Pb3Zr2SnO9 (Amm2), in the unit cell of Pb3Zr2TiO9 / PBE+U (remark: doubtful) / harmonic mean of the directional hole effective masses 0.731 mₑ
ScAlIn2O6 (R3), +2.4% biaxial strain in the (10-10) plane, other dimensions held / PET-OMAD-S (machine-learned potential) / strain energy E_s 15.15 meV per atom / ⟨σ_∥⟩ (tension positive) 8.496 GPa
ZnO (F-43m) / r2SCAN+D3(BJ) / average volume per atom 11.6 A^3/atom; vs lab value: ZnO (P63mc): volume 11.90 Å³/atom (293 K, diffraction)
In4GaBN6 (Cm) / HSE06 / calculated band gap 1.66 eV
ordered In0.75Ga0.25P (I-43m) / LDA (remark: without LO-TO splitting) / highest-frequency Γ mode without LO–TO splitting 309 cm-1
MgSnGe2O4 (I4mm) / rev-vdW-DF2 / average volume per atom 15.5 A^3/atom
ordered Ga0.75Al0.25N (Pm), -1% isotropic strain within the (001) plane / PBE+D3 / harmonic mean of the directional hole effective masses 0.541 mₑ / strain energy E_s 2.571 meV per atom / ⟨σ_∥⟩ (tension positive) -3.690 GPa
In2BSb3 (P-3m1) / PET-OMat-S (machine-learned potential) / average volume per atom 25.1 A^3/atom
InAlZnO4 (R3m), +2% biaxial strain in the (0001) plane / LDA / electron effective mass m* 0.24 mₑ
ScYAl2As4 (I4/mmm) / r²SCAN / DOS near E_F (about ±0.2 eV) 0.202 states/eV per atom
Ba2AlSbO6 (P4/mmm) / SevenNet-l3i5 (machine-learned potential) / single-crystal elastic constant C44 116.6 GPa / ν_VRH 0.210 / polycrystalline longitudinal sound velocity 6.441 km s⁻¹ / transverse wave speed c_T in a polycrystalline solid 3.903 km s⁻¹ / Debye temperature from elastic wave velocities 542.1 K
KLiS2 (P63/mmc) / mBJ / calculated band gap 2.88 eV